Simulation summary

[rev-vdW-DF2] W₂Mo₂S₂Te₅Se in Cm, +1.5% biaxial strain in the (001) plane: volume = 23.9 Å³/atom
[r2SCAN+D3(BJ)] SnTi₂Se₆ in C2/m: volume = 24.1 Å³/atom
[DFT (PBEsol)] LaRuIrAsP in C222: volume = 18.2 Å³/atom
[HSE06+D3] C₅FeO₅ in C2/c, at 1 GPa: volume = 14.6 Å³/atom; vs measured: C5FeO5 (C2/c) at ambient pressure: volume 16.01 Å³/atom (diffraction)
[HSE06 hybrid DFT] Ba₂PbS₃ in P3̄m1: volume = 30.7 Å³/atom
[DFT (PBEsol)] Fe₅Co₂Ni in F222: volume = 10.9 Å³/atom
[r2SCAN meta-GGA] Nb4CoPt3Al4 in Pm: volume = 15.5 Å³/atom
[rVV10] NbIr3 in P63/mmc: volume = 15.7 Å³/atom; vs measured: NbIr3 (Pm-3m): volume 14.75 Å³/atom (diffraction)
[r2SCAN+D3(BJ)] AsO₂ in Pmna, at 3 GPa: volume = 12.4 Å³/atom; vs measured: AsO2 (Pnma) at ambient pressure: volume 13.63 Å³/atom (diffraction)
[r2SCAN meta-GGA] WNi₇ in P6̄m2, -3% uniaxial strain along [1-100]: volume = 10.9 Å³/atom
[r2SCAN meta-GGA] In₂BiSe in Imma: volume = 28.0 Å³/atom
[r2SCAN meta-GGA] TiMoNi₂Al₄ in Pmm2: volume = 13.8 Å³/atom